Calculated properties

r²SCAN run on Ga2Al4As5Sb (R3), Ga-site Zn (next to 4 As), 1 out of 8 finished: energy of substitution = 0.8 eV
mBEEF run on PbSn3S4 (Pm), S-site Br (site 3 of 4), 1 out of 16 finished: calculated maximum gap around the Fermi energy = 0.647 eV, calculated HOMO-LUMO gap = 0.000 eV
GGA-PBEsol run on (10-10) Li3SmBi2 surface (P-3m1), 4.1 Å thick film finished: calculated Eg = 0.0 eV
LDA+U run on ZrTiGe2O8 (Cm) finished: calculated maximum gap around the Fermi energy = 2.615 eV, calculated HOMO-LUMO gap = 2.615 eV
GGA-PBEsol run on MoPd12Sn3 (P4/mmm), Sn-site Pb (site 1 of 2), 1 out of 6 finished: average DOS within approximately ±0.4 eV of the Fermi level = 0.519 states/eV per atom, electron spin polarization in an energy window around EF = 12.45 %, net spin magnetisation per cell = 1.673 Bohr magnetons, largest local magnetic moment (spin contribution) = 0.648 Bohr magnetons
GGA-PBEsol run on AgAu3Ga4O8 (R-3m) finished: E_form = -1.3 eV/atom
GGA-PBEsol run on YScAgIn (F-43m), neutral In-on-Ag antisite defect, 32 atoms/cell finished: average DOS within approximately ±0.4 eV of the Fermi level = 0.849 states/eV per atom
r²SCAN run on VTaC2 (P3), neutral interstitial C, 36 atoms/cell finished: largest displacement of a host atom = 0.171 angstrom
DFT-LDA run on CaMg5Se6 (C2/m), (010) surface, 11.7 Å film (remark: doubtful: it includes the strain energy of another functional's geometry) finished: surface energy γ = 1.0 J/m^2
OFR2 run on Pb4SnSeTe4 (I4mm), neutral Te vacancy (site 1 of 4), 30-atom cell, from the pure elements (remark: doubtful: it includes the strain energy of another functional's geometry) finished: defect formation energy = 2.4 eV
r²SCAN run on Sr2Au3Sn4Ge (C222), Au-site Ag (5-fold site), 1 out of 9 finished: average DOS within approximately ±0.4 eV of the Fermi level = 0.329 states/eV per atom
TM run on Ir2ZnAl (P4/mmm), neutral Al-on-Zn antisite defect, 32-atom host supercell, chemical potentials taken from the elemental phases (remark: doubtful: it includes the strain energy of another functional's geometry) finished: defect formation energy = -1.7 eV
MS-B86bl run on BaP3 (C2/m), P-site As (3-fold site), 1 out of 24 (remark: doubtful: it includes the strain energy of another functional's geometry) finished: energy of substitution = 0.3 eV
r²SCAN run on Mg2Cd4HgSe7 (R3m), neutral Mg vacancy (site 2 of 2), 42 atoms/cell (remark: doubtful: the moment doesn't fit the electron count, so bands are partly filled on this k-mesh) finished: calculated maximum gap around the Fermi energy = 0.739 eV, calculated HOMO-LUMO gap = 0.000 eV
HSEsol run on Ba2LuIrO6 (Fm-3m), neutral O vacancy, 30 atoms/cell finished: net spin magnetisation per cell = 6 Bohr magnetons, largest local magnetic moment (spin contribution) = 1.255 Bohr magnetons
TASK run on chalcopyrite magnesium silicon arsenide (I-42d), Mg-site Y, 1 out of 16 (remark: doubtful: the moment doesn't fit the electron count, so bands are partly filled on this k-mesh) finished: calculated maximum gap around the Fermi energy = 2.067 eV, calculated HOMO-LUMO gap = 0.000 eV [measured: undoped MgSiAs2 (I-42d): band gap 1.83 eV]